{"compound": "ZnAlAsS(11-20) slab", "space_group": "R3m", "system": "slab thickness = 9.8 Å", "method": "PBEsol", "E_vac − E_CBM [eV]": 4.1}
{"compound": "Cs2PdHgCl6(100) slab", "space_group": "I4/mmm", "system": "slab thickness = 7.4 Å", "method": "HSE03", "E_vac − E_CBM [eV]": 3.8}
{"compound": "TiP2S6", "space_group": "R3", "expt.": "TiP2S6 (Fdd2): volume 24.13 Å³/atom (diffraction)", "method": "PET-MAD-S 1.6+D3(BJ) (machine-learned potential)", "average volume per atom [Å^3/atom]": 22}
{"compound": "MgNi3F8", "space_group": "R-3m", "system": "sheet, 1 layer", "method": "rev-vdW-DF2", "heat of formation [eV atom⁻¹]": -2.1}
{"compound": "Hf4InTe8", "space_group": "R-3m", "system": "neutral In vacancy, 52-atom host supercell", "method": "r2SCAN+rVV10", "D(E) averaged from about 0.4 eV below to about 0.4 eV above EF [states/eV per atom]": 0.304}
{"compound": "Na5GaGe2", "space_group": "P21/m", "system": "(100) surface, 11.1 Å film", "method": "r2SCAN", "surface formation energy [J m-2]": 0.4}
{"compound": "Al5GaN2P3As", "space_group": "Cm", "method": "PBEsol", "heat of formation [eV atom⁻¹]": -0.6}
{"compound": "La2Y2PtCu3", "space_group": "Pmm2", "method": "r2SCAN", "average volume per atom [Å^3/atom]": 23}